Simulation summary

1. orthorhombic TaYN2O (Pmc21): SOGGA cell volume per atom 12.7 A^3/atom
2. tetragonal Ag6SbNbS8 (P-4m2): BEEF-vdW cell volume per atom 32.0 A^3/atom
3. triclinic C22H12Se4 (P-1): rVV10 cell volume per atom 11.5 A^3/atom
4. trigonal lead mercury sulfide PbHgS2 (P3m1): PET-MAD-S 1.6 (machine-learned potential) cell volume per atom 30.7 A^3/atom
5. trigonal lanthanum lutetium oxide (P3m1), -1.6% equibiaxial strain in (11-20): PBEsol cell volume per atom 14.1 A^3/atom
6. rhombohedral antimony telluride (R-3c): B1WC cell volume per atom 34.3 A^3/atom [experimental value: Sb2Te3 (R-3m): volume = 31.24 Å³/atom (diffraction)]
7. monoclinic barium scandium oxide Ba2Sc2O5 (P21/c): PBEsol cell volume per atom 21.5 A^3/atom
8. 2H-barium nickelate: PET-OMat-S (machine-learned potential) cell volume per atom 13.6 A^3/atom [experimental value: volume = 13.20 Å³/atom (diffraction)]
9. orthorhombic cesium zinc silicide Cs2ZnSi (Cmcm), -2% equibiaxial strain in (001): HSE06 cell volume per atom 38.0 A^3/atom
10. NbSn2Se2S4 (C2/m): HSE06+D3(BJ) cell volume per atom 21.9 A^3/atom
11. monoclinic ZrHfI4Cl2 (C2), +2% equibiaxial strain in (001): rev-vdW-DF2 cell volume per atom 35.8 A^3/atom
12. Mn3CoGa4 (P4/mmm): r2SCAN (remark: doubtful) cell volume per atom 13.5 A^3/atom